With r2SCAN+rVV10, we obtain for ZrSe<sub>4</sub> (P2<sub>1</sub>) a theoretical E<sub>g</sub> (direct) of 0.54 eV.

Calculations on the (001) surface plane of Fe<sub>3</sub>Mn<sub>2</sub>Ge<sub>3</sub> (Cmcm) with DFT (r2SCAN) yield a work function of 4.14 eV.

Calculations on ZrZnN (P3m1) with DFT (r2SCAN) yield a volume per atom of 14.7 Å^3/atom.

Calculations on VNb<sub>2</sub>S<sub>4</sub> (P-31m) with r2SCAN+rVV10 yield a ρ<sub>calc</sub> of 5.10 g/cm³, an energy relative to competing phases of 11 meV per atom and a cohesive energy of 5.78 eV atom⁻¹.

Calculations on NiCo (P-6m2) with DFT (r2SCAN) yield a modulus of rigidity of 101 GPa and a Young's modulus of 263 GPa. Experiment gives NiCo (fcc, Fm-3m) a shear modulus of 69.6 GPa and a Young's modulus of 183.4 GPa (tensile test).

With r2SCAN+rVV10, we obtain for Cu5AgP2 (P4/nmm) a ΔH<sub>f</sub> of -0.05 eV atom⁻¹.

With r2SCAN+rVV10, we obtain for CsBi2VO6 (P21/m) a modulus of rigidity of 12 GPa and a Young's modulus of 32 GPa.

Calculations on the (0001) surface plane of 1T-vanadium(IV) sulfide with r2SCAN+rVV10 yield a surface energy σ of 0.20 J m⁻².

With r2SCAN+rVV10, we obtain for GaGeF7 (P42/mmc) a net magnetization of 0.00 μB/atom.

With r2SCAN+U+rVV10, we obtain for VAsO<sub>4</sub>F (P4<sub>1</sub>) (remark: the magnetic order is undecided) a net magnetization of 0.00 μB/atom.

Calculations on WHf<sub>3</sub>N<sub>6</sub> (P2<sub>1</sub>/c) (non-spin-polarized) with DFT (r2SCAN) yield a ΔH<sub>f</sub> of -1.33 eV atom⁻¹.

Calculations on TaCuO<sub>3</sub> (R-3c) with r2SCAN+U yield a ΔH<sub>f</sub> of -2.36 eV atom⁻¹.

Calculations on WMo2N6 (Pm) with DFT (r2SCAN) yield a ρ<sub>calc</sub> of 5.62 g/cm³, an energy relative to competing phases of 76 meV per atom, a cohesive energy of 5.70 eV atom⁻¹ and a N(E<sub>F</sub>) of 0.01 per eV per atom.

Calculations on Be<sub>3</sub>SiB<sub>2</sub> (I-42d) with AFQMC on cohesion (with the RPA's size correction) yield an AFQMC cohesive energy of 4.57 eV atom⁻¹ and a proportion of the cohesion energy arising from correlation effects of 30 %.

With DFT (r2SCAN), we obtain for Ba3Sn3N4 (P4/nmm) a ρ<sub>calc</sub> of 6.13 g/cm³, an energy relative to competing phases of 315 meV per atom, a cohesive energy of 3.81 eV atom⁻¹ and a N(E<sub>F</sub>) of 0.22 per eV per atom.

Calculations on Cu2Mn3GaO8 (P43212) with r2SCAN+rVV10 yield a modulus of rigidity of 64 GPa and a Young's modulus of 171 GPa.

With DFT (r2SCAN), we obtain for InCuCo<sub>2</sub>MnSi (P4mm) a ΔH<sub>f</sub> of -0.29 eV atom⁻¹.

Calculations on CrP<sub>2</sub>O<sub>6</sub> (I4/mmm) with r2SCAN+U+rVV10 yield a largest local moment of 2.96 μB, a saturation magnetisation μ_0M_s of 0.00 T and an energy advantage of parallel spin alignment over the best alternative arrangement of -161 meV per magnetic atom.

Calculations on yttrium cyanamide (C2/m) with hybrid DFT (HSE06) yield a theoretical E<sub>g</sub> (direct) of 3.78 eV.

Calculations on FeCo<sub>2</sub>CuO<sub>5</sub> (C2/m) with r2SCAN+U yield a net magnetization of 0.00 μB/atom.

With r2SCAN+rVV10, we obtain for VSb<sub>3</sub>S<sub>6</sub> (P2<sub>1</sub>/m) a theoretical band-gap energy of 0.46 eV.

With DFT (r2SCAN), we obtain for Mo<sub>4</sub>YN<sub>5</sub> (P4/mmm) a net magnetization of 0.00 μB/atom.

With r2SCAN+U, we obtain for NiRh2O4 (Imma) a largest local moment of 1.63 μB, a saturation magnetisation μ_0M_s of 0.00 T and an energy advantage of parallel spin alignment over the best alternative arrangement of -5 meV per magnetic atom.

Calculations on SnNiTh (F-43m) with DFT (r2SCAN) yield a ρ<sub>calc</sub> of 9.63 g/cm³, an energy relative to competing phases of -107 meV per atom and a cohesive energy of 5.35 eV atom⁻¹.

Calculations on Bi2GeS5 (P-1) with r2SCAN+rVV10 yield a volume per atom of 25.7 Å^3/atom.

Calculations on the (100) surface of MgHg7Te8 (P-4m2) with r2SCAN+rVV10 yield a surface energy σ of 0.29 J m⁻².

With r2SCAN+U, we obtain for Mn<sub>7</sub>SrO<sub>8</sub> (P3m1) a theoretical band-gap energy of 0.97 eV.

With PBEsol+DMFT at 600 K with a fixed double counting, we obtain for Co<sub>9</sub>MnTa<sub>6</sub>Si<sub>2</sub> (P-3m1) (double counting: fixed, bands: pbesol, kelvin: 600) a magnetic-ion share of the DMFT DOS at the gap edge where that share is smaller (0 if gapless or if a wide band sets the gap) of 0.00 %.

Calculations on tricadmium diphosphide (R-3) with DFT (r2SCAN) yield a volume per atom of 23.9 Å^3/atom. As measured, Cd3P2 (Pn-3m) has a volume of 22.25 Å³/atom (diffraction).

Calculations on GaMgNOF<sub>6</sub> (Ima2) with G0W0 from HSE06 yield a min. E<sub>g</sub>^dir (G0W0, HSE06 start) of 8.48 eV and a minimum direct gap minus fundamental gap (G0W0 on HSE06) of 0.01 eV.

With DFT (r2SCAN), we obtain for Mn4B3N (P-6m2) a ΔH<sub>f</sub> of -0.01 eV atom⁻¹.

Calculations on Be<sub>14</sub>Mn<sub>3</sub>Zr<sub>2</sub> (R-3m) (non-spin-polarized) with DFT (r2SCAN) yield a ΔH<sub>f</sub> of -0.04 eV atom⁻¹.